Calculated properties

At the r²SCAN level, LiAg₃Mg₄Zn₄Al₄O₁₆ [P1] shows an average volume per atom of 11.9 Å3/atom.

At the HSE06 level, AuAlTe₂ [I4̄2d] shows an average volume per atom of 30.0 Å3/atom.

According to r²SCANh, PoO2 [Fm-3m] has an average volume per atom of 13.3 Å3/atom. In experiments on it, the volume is 14.93 Å³/atom (diffraction).

At the r²SCAN+rVV10 level, SrNi₂ [P3̄m1] shows an average volume per atom of 21.6 Å3/atom.

According to r²SCAN, Ba₈AcZn₃Ta₆O₂₇ [P3̄1m] has an average volume per atom of 13.7 Å3/atom.

According to r²SCAN+rVV10, BaNiO2 [Pnma] has an average volume per atom of 15.3 Å3/atom. In experiments on BaNiO2 (Cmcm), the volume is 15.66 Å³/atom (diffraction).

According to r²SCAN, KYPt₄ [P3̄m1] has an average volume per atom of 19.3 Å3/atom.

At the r²SCAN+D4 level, Bi₂SF₄ [Cm] shows an average volume per atom of 17.3 Å3/atom.

According to r²SCAN+rVV10, Bi₃SbTe₂ [C2/c] has an average volume per atom of 32.6 Å3/atom.

At the r²SCAN level, WReBe4 [P63mc] shows an average volume per atom of 10.0 Å3/atom.

At the r²SCAN+rVV10 level, Y2CuSi [R3m] shows an average volume per atom of 23.8 Å3/atom.

According to r²SCAN, Sr2HfZrS6 [P21/c] has an average volume per atom of 23.5 Å3/atom.

At the r²SCANh level, BiRhHf₁₆Ti₆O₄₈ [Cmmm] shows an average volume per atom of 11.9 Å3/atom.

According to r²SCAN+U, Ba₂Fe₂O₅ [Cccm] has an average volume per atom of 14.7 Å3/atom.

At the r²SCAN+rVV10 level, Zr₅Bi₃ [P6₃/mcm] shows an average volume per atom of 23.7 Å3/atom.

According to r²SCAN+D4, LiB₂₆N₂₆ [P1̄] has an average volume per atom of 8.7 Å3/atom.

At the GGA-PBEsol level, Bi₂CuHf₄S₁₁Cl [P2₁/m] shows an average volume per atom of 22.8 Å3/atom.

According to r²SCAN, LaTaO₄ [P2₁] has an average volume per atom of 13.7 Å3/atom. As measured, LaTaO4 (Cmc21) has a volume of 13.63 Å³/atom (diffraction).

According to r²SCAN, Na₂Ge₂O₅ [Pbca] has an average volume per atom of 12.8 Å3/atom.

According to r²SCAN+rVV10, In2TeSe4 [I4/m] has an average volume per atom of 28.5 Å3/atom.

At the r²SCAN level, L10 CuAu shows an average volume per atom of 14.5 Å3/atom. Experiment gives it a volume of 14.39 Å³/atom (diffraction).

According to r²SCAN, BaAg₂SiSe₃S [Cm] has an average volume per atom of 25.5 Å3/atom.

At the HSE06 level, K₆Si₂H₅S₄F [P1] shows an average volume per atom of 23.3 Å3/atom.

At the r²SCAN level, LaMnTi₂O₆ [P4₂/nmc] shows an average volume per atom of 11.4 Å3/atom.

According to r²SCAN, Ag₂CdGeO₄ [I4̄2m] has an average volume per atom of 15.0 Å3/atom.

According to r²SCAN, Ca₅La₂O₈ [Immm] has an average volume per atom of 15.9 Å3/atom.

At the GGA-PBEsol level, Li₆Zn₆V₅SbO₂₄ [P1] shows an average volume per atom of 13.2 Å3/atom.

According to r²SCAN+rVV10, Li₄CdGe₂TeSe₆ [Cc] has an average volume per atom of 24.9 Å3/atom.

According to r²SCAN, CrB-type YSi has an average volume per atom of 21.7 Å3/atom.

At the r²SCAN+rVV10 level, LiHf₂S₄ [Fd3̄m] shows an average volume per atom of 20.4 Å3/atom.

According to r²SCAN+rVV10, TiSeS [P21/m] has an average volume per atom of 21.1 Å3/atom.

According to r²SCAN+rVV10, TaNi₂TeSe [Pnma] has an average volume per atom of 18.5 Å3/atom.